Computed values

| Crystal | Symmetry | System | experimental value | Method | Result |
|---|---|---|---|---|---|
| cubic Mn-Ga compound Mn₃Ga | Pm3̄n, No. 223 | [111] axis strained uniaxially by +0.5% | unstrained Mn3Ga (I4/mmm): ordered moment = 2 μB (powder, for Mn, neutron diffraction) | DFT-PBEsol | density of states N(E) averaged over approximately EF ± 0.2 eV 1.428 states/eV per atom; spin polarisation of the electronic states near the Fermi level 32.09 %; largest single-site spin moment (m_max) 0.298 μ_B; strain energy 0.161 meV atom⁻¹; applied uniaxial stress (σ > 0 for tension) 1.006 GPa |
| orthorhombic SnSi₂O₆ | C222, No. 21 | keeping the TiSi₂O₆ lattice | - | DFT-PBEsol | theoretical energy band gap 3.35 eV |
| SbBN2 | P-3m1 | - | - | rev-vdW-DF2 | cell volume per atom 14.0 Å^3/atom |
| HfZrS4 | - | sheet, +0.8% uniaxial strain along a shortest lattice vector | - | DFT-PBEsol | in-plane strain perpendicular to the loading direction -0.152 % |